* cubic CaAu$_{5}$ in F-43m, cubic, -3% biaxial strain in the (111) plane, other dimensions held: PBEsol mean nearest-neighbour (NN) spacing 2.806 Å, minimum first-shell distance around Au 2.642 Å, maximum distance from Au to its first-shell neighbors 3.349 Å
* CsKMnH6 in F-43m: PBEsol magnetization M 0.33 μB/atom
* w-BN in P63mc, -1.5% biaxial strain in the (0001) plane: PBEsol strain energy 9.786 meV per atom, half-trace of the in-plane stress tensor (compression negative) -17.44 GPa
* D022-TiGa$_{3}$: LDA volume per atom 14.7 Å³ per atom; vs measured: volume = 15.75 Å³/atom (diffraction)
* rhombohedral SnSb$_{2}$S$_{2}$Te$_{2}$ in R3m, rhombohedral: rev-vdW-DF2 volume per atom 28.0 Å³ per atom
* orthorhombic ScSn$_{2}$BiO$_{6}$ in Imm2, orthorhombic, -3% biaxial strain in the (001) plane: PBE maximum distance from O to its first-shell neighbors 2.219 Å, strain component in the direction normal to (001) 4.756 %
* orthorhombic Zr$_{2}$SiGe in Pmmm, orthorhombic: PBEsol volume per atom 18.1 Å³ per atom
* hexagonal tungsten silicide: PET-OMat-S (machine-learned potential) formation energy from the elements -0.26 eV/atom; vs measured: WSi2 (I4/mmm): formation enthalpy = -91.8 kJ/mol